{"formula": "orthorhombic titanium trisulfide (TiS3)", "sg": "Cmcm", "xc": "HSEsol", "calculated direct band gap [eV]": 0.937, "measured": "TiS3 (P21/m): band gap 0.9 eV (77 K, photocurrent spectroscopy)"}
{"formula": "pyrite-type cobalt ditelluride", "xc": "HSE12", "calculated VBM–CBM gap [eV]": 0.00, "measured": "CoTe2 (Pnnm): band gap 0 eV (a metal, no gap)"}